First-principles data

CdMgTe<sub>2</sub> [Amm2], uniaxial [010] strain of +3%
functional: HSE06
a: 4.653 Å
length of lattice vector b: 9.602 Å
lattice constant c: 12.78 Å
mass per unit volume: 4.559 g/cm^3
mean NN distance: 2.819 Å
minimum first-shell coordination distance d<sub>min</sub> of Te: 2.801 Å

Bi<sub>3</sub>S<sub>4</sub> [R-3m], (0001) in-plane biaxial strain of -1.6%
functional: r²SCAN+D3(BJ)
a: 4.121 Å
lattice constant c: 37.01 Å
mass per unit volume: 6.912 g/cm^3
mean NN distance: 2.769 Å
minimum first-shell coordination distance d<sub>min</sub> of Bi: 2.710 Å
maximum first-shell bond length around bismuth: 2.849 Å

B<sub>7</sub>N<sub>4</sub>P<sub>3</sub> [I-4m2]
functional: HSE06
a: 2.835 Å
lattice constant c: 27.98 Å
mass per unit volume: 3.316 g/cm^3
mean NN distance: 1.722 Å
minimum first-shell coordination distance d<sub>min</sub> of B: 1.650 Å
maximum first-shell bond length around boron: 1.848 Å

mawsonite (SnFe<sub>2</sub>Cu<sub>6</sub>S<sub>8</sub>), (001) in-plane biaxial strain of +1.5%
functional: r2SCAN
remark: not the ground state
a: 7.706 Å
lattice constant c: 5.205 Å
mass per unit volume: 4.664 g/cm^3
mean NN distance: 2.306 Å
minimum first-shell coordination distance d<sub>min</sub> of Fe: 2.314 Å
maximum first-shell bond length around iron: 2.322 Å
experimental value: unstrained SnFe2Cu6S8 (mawsonite, P-4m2): density = 4.66 g/cm³; unstrained SnFe2Cu6S8 (mawsonite, tetragonal, P-4m2): a = 7.597 Å

tetragonal YNbO4 [I41/a], at 2 GPa
functional: r2SCAN
a: 5.179 Å
lattice constant c: 10.91 Å
mass per unit volume: 5.579 g/cm^3
mean NN distance: 1.948 Å
minimum first-shell coordination distance d<sub>min</sub> of Nb: 1.873 Å
maximum first-shell bond length around niobium: 1.873 Å
experimental value: YNbO4 (fergusonite, tetragonal, I41/a) at ambient pressure: density = 5.7 g/cm³ (natural mineral); YNbO4 (fergusonite-(Y), scheelite type, I41/a) at ambient pressure: a = 5.16, c = 10.89 Å

Ga<sub>2</sub>CuTe<sub>4</sub> [I-42m], relaxed from the Fmm2 structure
functional: r2SCAN
a: 5.757 Å
lattice constant c: 12.44 Å
mass per unit volume: 5.746 g/cm^3
mean NN distance: 2.593 Å
d<sub>min</sub>(Cu–any atom): 2.579 Å

Cu<sub>2</sub>Sc<sub>2</sub>Ba<sub>3</sub>O<sub>5</sub>S<sub>2</sub> [I4/mmm]
functional: r2SCAN
a: 4.146 Å
lattice constant c: 27.19 Å
mass per unit volume: 5.494 g/cm^3
mean NN distance: 2.313 Å
minimum first-shell coordination distance d<sub>min</sub> of Ba: 2.688 Å
maximum first-shell bond length around barium: 3.076 Å
experimental value: a = 4.145, c = 27.124 Å (synchrotron powder XRD)

PtZrSi [Pnma], uniaxial [001] strain of -1%
functional: r2SCAN
a: 6.650 Å
length of lattice vector b: 3.924 Å
lattice constant c: 7.488 Å
mass per unit volume: 10.69 g/cm^3
mean NN distance: 2.572 Å
minimum first-shell coordination distance d<sub>min</sub> of Pt: 2.479 Å
experimental value: PtZrSi (Pnma): a = 6.597, b = 3.902, c = 7.54 Å (295 K, diffraction, on the paper's own axes)